DFT results

crystal  symmetry  system  method  remark  result  lab value
MgCdZn4Te6  Cm, No. 8  -  HSE06 hybrid DFT  -  formation energy per atom -0.67 eV per atom  -
MgYPd  P6_3/mmc, No. 194  -  r2SCAN meta-GGA  -  formation energy per atom -0.63 eV per atom  -
InSbSSe2  P3m1, No. 156  uniaxially strained by -1% along [11-20]  M05-2X  -  computed Eg 2.84 eV  -
HfZr2S2Te3Se  P1  Cm order with 44% unlike pairs  r2SCAN meta-GGA  -  N(E) within ~0.4 eV of EF 0.183 states/eV per atom  -
Hf2CrMn  Fm-3m, No. 225  -  HSE06 hybrid DFT  without LO-TO splitting  maximum zone-center phonon frequency (no LO-TO splitting) 221 cm-1  -
CdCoF5  Immm, No. 71  shear strain of +3.6% between the [010] and [001] directions  r2SCAN meta-GGA  -  maximum spin magnetic moment on a single atom 3.263 Bohr magnetons; E_strain -0.593 meV/atom; shear stress τ 0.142 GPa  -
GaSbO4  P2/c, No. 13  -  r2SCAN meta-GGA  doubtful  directional harmonic mean hole mass ⟨1/mh*⟩⁻¹ 4.735 m₀  -
Li8SnPbO8  Amm2, No. 38  -  RS-DDH  -  computed smallest direct gap 4.535 eV  -
K2S3  Cmc2_1, No. 36  uniaxially strained by +2.4% along [100]  evGW0@r2SCAN  -  computed Eg 3.43 eV  -
Ti4Pt5Al  P4/mmm, No. 123  in the unit cell of Ti4Ru5Al  DFT (PBEsol)  -  N(E) within ~0.2 eV of EF 1.002 states/eV per atom  -
LuVPO  Pmma, No. 51  ε_biax = +1% in the (100) plane  HSEsol  -  computed Eg 1.02 eV  -
Ti3SnO8  P2, No. 3  uniaxial [100] strain of +1.5%, laterally clamped  r2SCAN meta-GGA  -  average nearest-neighbor distance 1.914 angstrom; shortest Ti–X distance (X in the first shell) 1.868 angstrom; longest Ti bond length in the first coordination shell 2.170 angstrom  -
Sc2Ti6N  Fm-3m, No. 225  uniaxially strained by +3% along [001]  MS-B86bl  -  computed Eg 0.00 eV  -
LiAgAl2Se4  I-42m, No. 121  -  r2SCAN meta-GGA  -  volume 23.8 Å^3/atom  -
DyIBr  P2_1/m, No. 11  -  HSE06+D3(BJ)  -  maximum spin magnetic moment on a single atom 4.015 Bohr magnetons  -
SnTe  P6_3/mmc, No. 194  -  PET-MAD-S 1.6 (machine-learned potential)  -  volume 33.1 Å^3/atom  SnTe (Fm-3m): volume 31.55 Å³/atom (diffraction)